Q: What does LDA give for AuAlS<sub>2</sub> in R-3m, No. 166?
A: The average volume per atom is 18.6 Å^3/atom.

Task: estimate the SevenNet-0 (machine-learned potential) result for TaWRu3Co3 in P4mm.
Answer: average volume per atom 13.4 Å^3/atom

Q: What does LDA give for Mg<sub>2</sub>CdO<sub>3</sub> in P-3m1, No. 164 (at 4 GPa)?
A: The average volume per atom is 10.0 Å^3/atom.

Q: What does PET-MAD-S 1.6 (machine-learned potential) give for Na<sub>2</sub>InAsIBr<sub>5</sub> in P1, No. 1?
A: The average volume per atom is 32.8 Å^3/atom.

Task: estimate the r2SCAN result for CsRbCd<sub>2</sub>P<sub>2</sub> in P4mm, No. 99 (-1.6% biaxial strain in the (001) plane).
Answer: average volume per atom 28.6 Å^3/atom

Task: estimate the PET-MAD-S 1.6 (machine-learned potential) result for Be<sub>2</sub>CuGaS<sub>4</sub> in I-42m, No. 121.
Answer: average volume per atom 16.4 Å^3/atom

Task: estimate the PBEsol result for PtTiCuAl3 in Pmm2.
Answer: average volume per atom 16.7 Å^3/atom

Task: estimate the HSE06 result for YCuSi in P-62m, No. 189.
Answer: average volume per atom 18.2 Å^3/atom
In the lab, YCuSi (P63/mmc) shows a volume of 18.49 Å³/atom (diffraction).

Task: estimate the r2SCAN result for Na4Ba3SrAs4 in P-43m.
Answer: average volume per atom 34.0 Å^3/atom

Q: What does PET-OMAD-S (machine-learned potential) give for W<sub>2</sub>RuPt in Cmmm, No. 65?
A: The average volume per atom is 14.8 Å^3/atom.

Task: estimate the r2SCAN result for HfAgCu in P4/nmm.
Answer: average volume per atom 16.7 Å^3/atom

Q: What does EAM (force field) give for Ag<sub>5</sub>Al in P4/mmm, No. 123 (+1.5% uniaxial strain along [100])?
A: The average volume per atom is 17.0 Å^3/atom.

Task: estimate the HSE06 result for ordered ZnSe<sub>0.8</sub>Te<sub>0.2</sub> in I-4m2, No. 119 (-2% biaxial strain in the (100) plane).
Answer: average volume per atom 23.7 Å^3/atom

Task: estimate the PBEsol result for V<sub>6</sub>Pd<sub>2</sub>CuAu in Amm2, No. 38 (-2% uniaxial strain along [001]).
Answer: average volume per atom 13.5 Å^3/atom

Task: estimate the LDA result for SnGe<sub>4</sub>SSe<sub>4</sub> in R3m, No. 160 (-3% uniaxial strain along [0001]) (remark: doubtful: it relaxed to a cell whose proportions differ from the given one's by over 8%).
Answer: average volume per atom 21.5 Å^3/atom

Task: estimate the SOGGA result for chalcopyrite CuInS<sub>2</sub> (+1% biaxial strain in the (001) plane).
Answer: average volume per atom 20.6 Å^3/atom
Experimentally, unstrained CuInS2 (I-42d) has a volume of 21.20 Å³/atom (diffraction).

Task: estimate the HISS result for NaIrTe<sub>2</sub> in P-3m1, No. 164.
Answer: average volume per atom 25.0 Å^3/atom

Task: estimate the r2SCAN result for Pt<sub>5</sub>Cu in Cmmm, No. 65.
Answer: average volume per atom 14.7 Å^3/atom

Task: estimate the MACE-MPA-0 (machine-learned potential) result for D1a WNi<sub>4</sub>.
Answer: average volume per atom 11.8 Å^3/atom
Measurements on WNi4 (I4/m) find a volume of 11.67 Å³/atom (diffraction).

Task: estimate the HSE06 result for HfIrAuIn in F-43m, No. 216.
Answer: average volume per atom 18.1 Å^3/atom

Task: estimate the r2SCAN result for Ba<sub>2</sub>MgTe<sub>2</sub>I<sub>2</sub> in I4/mmm, No. 139.
Answer: average volume per atom 40.3 Å^3/atom

Q: What does PET-OMAD-S (machine-learned potential) give for Li6BiSb in P4/mmm?
A: The average volume per atom is 17.7 Å^3/atom.

Q: What does LDA give for Be<sub>5</sub>Co in F-43m, No. 216?
A: The average volume per atom is 7.7 Å^3/atom.

Q: What does optPBE-vdW give for 3R-MoSe2 in R3m?
A: The average volume per atom is 21.7 Å^3/atom.